DFT results

Crystal	Symmetry	Case	Method	Remark	Result	measured
CaAuAl	#62	neutral point defect Al(Ca), 24-atom supercell, referenced to the pure elements	optB88-vdW	doubtful: it includes the strain energy of another functional's geometry	formation energy E_f 1.5 eV	-
SrPb4Se4S	#71	-	DFT-PBEsol	-	formation energy from the elements -0.8 eV/atom	-
InGa2As3	#25	neutral point defect Ga(In), supercell size: 24 atoms	DFT-HSE06	-	calculated largest energy gap near the Fermi level 0.848 eV; calculated energy gap between occupied and unoccupied states 0.848 eV	-
Al4Ga2AsP5	#1	-	MS2	-	cell volume per atom 21 Å³/atom	-
gamma-indium monoselenide	-	-	HSE06+D3(BJ)	-	calculated largest energy gap near the Fermi level 0.692 eV; calculated energy gap between occupied and unoccupied states 0.692 eV	band gap 1.22 eV (modulated reflectance at room temperature)
TiVAl2	#139	(100) slab, 5.8 Å thick film	DFT-r2SCAN	doubtful	mean nearest-neighbour (NN) spacing 2.744 angstrom; slab thickness d between the centres of the outermost atoms 4.005 angstrom; shortest interatomic distance d_min 2.677 angstrom	-
InAl2P3	#9	(010) slab, 5.9 Å thick film	DFT-PBEsol	-	γ_surf 0.9 J m⁻²	-
SrPt2Si	#153	point defect La(Sr), 1 out of 9	mBEEF	doubtful: it includes the strain energy of another functional's geometry	energy of substitution -0.8 eV	-
TiNbMo4Ru2	#166	(11-20) slab, 11.0 Å thick film	DFT-r2SCAN	-	WF 4.5 eV	-
V2Pt3Se5Te5	#8	-	HSE06+D3(BJ)	-	total magnetic moment per atom 0.1 μB per atom	-
Zn6TeS5	P31m	-	OFR2	doubtful: it includes the strain energy of another functional's geometry	formation energy from the elements -0.8 eV/atom	-
RbO3	P21/c	(010) surface, 11.3 Å film	DFT-r2SCAN	doubtful: it includes the strain energy of another functional's geometry	γ_surf 0.1 J m⁻²	-
RuCo2Ni3Al6	#107	neutral point defect V(Co) (14-fold site), 24-atom supercell, referenced to the pure elements	DFT-HSE06	doubtful: it includes the strain energy of another functional's geometry	formation energy E_f 1.1 eV	-
2H-tantalum disulfide	-	point defect Ge(S), 1 out of 16	DFT-HSE06	doubtful: it includes the strain energy of another functional's geometry	energy of substitution 2.9 eV	-
MgLaZnIn	F-43m	Hg substituting for Zn, 1 in 8	DFT-HSE06	-	calculated energy gap between occupied and unoccupied states 0.000 eV	-
ZnGeSbP	I212121	-	PET-OMat-S (machine-learned potential)	-	cell volume per atom 25 Å³/atom	-